DFT results

With PBEsol, we obtain for tetragonal lead cadmium telluride Pb4CdTe5(110) in I4/m, #87 (thickness t = 14.2 Å) an electron affinity of 3.89 eV.
Calculations on a neutral vacancy on the phosphorus sublattice (8-fold site) in monoclinic tungsten diphosphide (36-atom supercell, P-rich conditions) with PBEsol yield an E_form of 2.52 eV.
Calculations on tetragonal SnGeO4 in P-421m, #113 with PBE0@PBE yield a calculated E_gap of 3.55 eV.
With PET-MAD-S 1.6 (machine-learned potential), we obtain for monoclinic cesium potassium selenide CsK3Se6 in Cm, #8 an incompressibility of 16 GPa.
With PBE, we obtain for rocksalt zirconium(III) nitride(001) (thickness t = 13.8 Å) a surface formation energy of 1.37 J m⁻².
With PBE, we obtain for CrB-type scandium monosilicide(001) (thickness t = 9.1 Å) a mean density of states in a window of roughly ±0.2 eV centred on EF of 0.525 states/eV per atom.
Calculations on orthorhombic magnesium zinc cadmium oxide MgZnCd2O4 in Cmc21, #36 with MACE-MPA-0 (machine-learned potential) yield a vt (polycrystal) of 2.271 km/s and a Debye temperature derived from elastic moduli of 312.9 K.
With PBEsol, we obtain for an ultrathin sheet of WMo2S3Se3 an E_f of -0.81 eV/atom.
With PET-MAD-S 1.6 (machine-learned potential), we obtain for WMoC in P21212 (remark: without LO-TO splitting) a highest optical phonon frequency at Γ of 691 1/cm.
With vdW-DF-C09, we obtain for bismuth replacing lead (site 2 of 2) in trigonal lead tin iodide Pb2SnI6 in P3m1, #156 (substituted fraction x = 1/8) (remark: doubtful: the moment doesn't fit the electron count, so bands are partly filled on this k-mesh) a net μ_spin per cell of 0.600 μB and a largest local spin magnetic moment μ_spin of 0.296 μB.
Calculations on tetragonal Ta-Ru-Co-Al compound TaRuCoAl(110) in P4mm, #99 (thickness t = 6.6 Å) with revPBE (remark: doubtful) yield a mean density of states in a window of roughly ±0.2 eV centred on EF of 0.521 states/eV per atom.
Calculations on In substituting for Bi in Au4SnBi in R3 (1 in 4) with PBEsol (remark: doubtful: it includes the strain energy of another functional's geometry) yield a substitutional energy of -0.07 eV.
As measured, CuI (F-43m) has an electron affinity of 3 eV. With PBE+D3(BJ), we obtain for a sheet of CuI in P4/nmm (1 layer) an electron affinity of 2.64 eV.
Experiment gives Si3N4 (amorphous) a band gap of 5.0 eV (approximate value). Calculations on willemite-II Si3N4 in I-43d with PBEsol+D3 yield a calculated largest spacing between adjacent energy levels near the Fermi level of 3.874 eV and a calculated gap between the highest occupied and lowest unoccupied levels of 3.874 eV.
With r2SCAN, we obtain for the (110) surface of MnFeNi in Pmmm (8.0 Å film) (remark: doubtful) a WF of 4.85 eV.
Calculations on orthorhombic Sb2NbAsO10 in Amm2, #38 with r2SCAN yield a mh* (harmonic average over directions) of 1.820 m_e.
Calculations on sulfur replacing nitrogen (next to 3 B) in trigonal SbBN2 in P-3m1, #164 (substituted fraction x = 1/16) with LDA (remark: doubtful: the moment doesn't fit the electron count, so bands are partly filled on this k-mesh) yield a net μ_spin per cell of 0.875 μB and a largest local spin magnetic moment μ_spin of 0.085 μB.
With HSE03, we obtain for an ultrathin sheet of trigonal platinum disulphide (PtS2) in P-3m1, #164 (3L) an E_vac − E_VBM of 5.76 eV.
Calculations on hexagonal titanium monosulphide (TiS) in P-6m2, #187 with PW91 (remark: doubtful) yield a mean density of states in a window of roughly ±0.2 eV centred on EF of 0.187 states/eV per atom.
Calculations on Re substituting for Nb in C11b NbSi2 in I4/mmm (1 in 9) with PBEsol yield a substitutional energy of -0.17 eV.
Calculations on rhombohedral cadmium titanium tin oxide Cd2TiSnO6 in R3, #146 with PBEsol yield a mean atomic volume of 12.4 Å3/atom.
With PBEsol, we obtain for tetragonal indium gallium selenide InGaSe2 in P4/mmm, #123 an a of 3.994 Å and a cell length c of 5.626 Å.
In experiments on undoped Ge2SSe (alloy, Pnma), the band gap is 1.38 eV (polarised absorption and photoreflectance). Calculations on a neutral S-on-Se antisite in Ge2SSe in Pmn21 (32-atom cell) with HSE06@PBE yield a calculated largest spacing between adjacent energy levels near the Fermi level of 1.376 eV and a calculated gap between the highest occupied and lowest unoccupied levels of 1.376 eV.
With r2SCAN, we obtain for monoclinic Co-Ni-Al compound CoNiAl2 in P21, #4 an E_f of -0.47 eV/atom.